DFT results

[MACE-MPA-0 (machine-learned potential)] Ba2BiTaO6 in C2/m: V/N = 16 Å³ per atom
[RPBE] Sr2HfSnO6 in P4/m, at 4 GPa: V/N = 14 Å³ per atom
[r2SCAN] Pt₄S₃Se₃Te₂ in No. 6, +1.6% uniaxial strain along [010], other dimensions held (remark: doubtful): electronic DOS in a window of about ±0.4 eV centered on the Fermi energy = 0.188 states/eV per atom
[PBEsol] manganese gallium nitride in No. 221, spins alternating (111) planes: theoretical density = 7.895 g/cm3, average nearest-neighbour interatomic distance = 2.019 Å
[PBE] NaLiTa2O6 in R3, -3% biaxial strain in the (10-10) plane (remark: doubtful): average electron effective mass = 0.73 m₀
[PBEsol] 2H-aluminum phosphide: bulk modulus K = 87 GPa; vs expt.: AlP (F-43m): bulk modulus 95 GPa
[AM05] YScInN₃ in No. 44: calculated bandgap energy = 1.1 eV
[LDA] alpha-tin monoxide in No. 129: calculated min. direct gap = 1.990 eV; vs expt.: smallest direct gap 2.5 eV
[PBEsol] Mn₆RuPdN₂ in No. 123 (remark: doubtful: it includes the strain energy of another functional's geometry): E_f = -0.2 eV per atom
[PBEsol] Pt2Ge in P63/mmc, at 5 GPa: electronic DOS in a window of about ±0.2 eV centered on the Fermi energy = 0.590 states/eV per atom
[PET-MAD-S 1.6 (machine-learned potential)] Cs₂PdAgF₆ in No. 225: V/N = 17 Å³ per atom
[PET-OMat-S (machine-learned potential)] PtCd₂ in No. 225: V/N = 23 Å³ per atom
[rev-vdW-DF2] PbSnCTe in R3m: calculated bandgap energy = 0.0 eV
[PBE] BAlNSb in P3m1, at 4 GPa: V/N = 15 Å³ per atom
[LDA] Cs2SnBrI5 in I4mm: V/N = 39 Å³ per atom
[GLLB-SC] RbScTi₂O₆ in No. 121, at 2.5 GPa: calculated bandgap energy = 4.0 eV
[PBEsol] cobalt aluminide in No. 187: lowest zone-center optical phonon frequency (negative if imaginary) = 236.8 cm⁻¹
[GFN1-xTB (tight binding)] vanadium carbide in No. 194, started as NiAs type: V/N = 9 Å³ per atom; vs expt.: VC (Fm-3m): volume 9.14 Å³/atom (diffraction)
[PET-OMat-S (machine-learned potential)] FeCoMn₂ in No. 216: E_f = 0.0 eV per atom
[HSE06] HfSnS2Se2, sheet: calculated bandgap energy = 0.5 eV
[PET-OMat-S+D3(BJ) (machine-learned potential)] NaAgO in No. 62, at 8 GPa: V/N = 13 Å³ per atom; vs expt.: NaAgO (I-4m2) at ambient pressure: volume 17.37 Å³/atom (diffraction)
[PBE] HfTiGe₂Si₂ in No. 22, -1.2% biaxial strain in the (001) plane: V/N = 16 Å³ per atom
[r2SCAN] Co₂Pt₃Si₁₀ in No. 139: theoretical density = 7.546 g/cm3, average nearest-neighbour interatomic distance = 2.373 Å, cell length a = 3.853 Å, unit-cell parameter c = 29.17 Å, mean distance d_avg of the 8 nearest atoms from the Pt site = 2.484 Å
[HSE06@PBE] magnesium metasilicate in No. 12: calculated min. direct gap = 6.587 eV; vs expt.: MgSiO3 (enstatite, Pbca): band gap 8.8 eV (300 K, normal-incidence specular reflectance)
[LDA] Zn₃SeTe₂ in No. 44: calculated bandgap energy = 0.7 eV
[PET-OMat-S (machine-learned potential)] zinc-blende indium arsenide, +2% biaxial strain in the (001) plane: lowest zone-center optical phonon frequency (negative if imaginary) = 192.3 cm⁻¹
[HSE06@PBE] MgCdHg₂Te₄ in No. 25, +0.75% uniaxial strain along [001]: calculated min. direct gap = 0.967 eV
[rev-vdW-DF2] β-gallium selenide in No. 194: V/N = 25 Å³ per atom; vs expt.: volume 24.13 Å³/atom (diffraction)
[PBEsol] Cd₃Hg₃S₅Se in No. 8: E_f = -0.4 eV per atom
[PET-OMAD-S (machine-learned potential)] Al₆P₅N in No. 157, +1.2% biaxial strain in the (0001) plane: strain-induced change in total energy = 3.319 meV per atom, average in-plane stress (σxx + σyy)/2 (tensile > 0) = 2.369 GPa
[MACE-MPA-0 (machine-learned potential)] Au₃CuSn₄ in No. 51: V/N = 23 Å³ per atom
[PET-OMat-S (machine-learned potential)] Al₄NSb₃ in No. 65: V/N = 19 Å³ per atom